First-principles data

[B3LYP] CrSi in P213: net moment = 0.3 μB/atom
[r2SCAN+rVV10] Gd2CuO4 in I4/mmm (remark: in its own antiferromagnetic order): net moment = 0.0 μB/atom
[revTPSS] monoclinic FePS3 in C2/m (remark: it relaxed far from the starting structure; in its own antiferromagnetic order): net moment = 0.0 μB/atom
[r2SCANh] rutile MnF2 (remark: in its own antiferromagnetic order): net moment = 0.0 μB/atom
[vdW-DF3-opt2] A15 Nb3Pb in Pm-3n: net moment = 0.0 μB/atom
[revPBE+D3] monoclinic BiMnO3 in C2/c: net moment = 0.8 μB/atom; vs measured: saturation moment per atom 0.72 μB (monoclinic perovskite)
[PBE0] rock-salt CoO in Fm-3m (remark: in its own antiferromagnetic order): net moment = 0.0 μB/atom
[HSE06+D3] MoPt2-type VPt2 in Immm (remark: in its own antiferromagnetic order): net moment = 0.0 μB/atom
[rev-vdW-DF2] L12 Fe3Pt in Pm-3m: net moment = 2.1 μB/atom; vs measured: saturation moment per atom 2.15 μB
[optB88-vdW] tetragonal Li2EuGeS4 in I-42m: net moment = 0.9 μB/atom
[vdW-DF2] tetragonal URu2Si2 in I4/mmm: net moment = 0.5 μB/atom
[revPBE+D3] francisite (BiCu3O2(SeO3)2Cl) (remark: in its own antiferromagnetic order): net moment = 0.0 μB/atom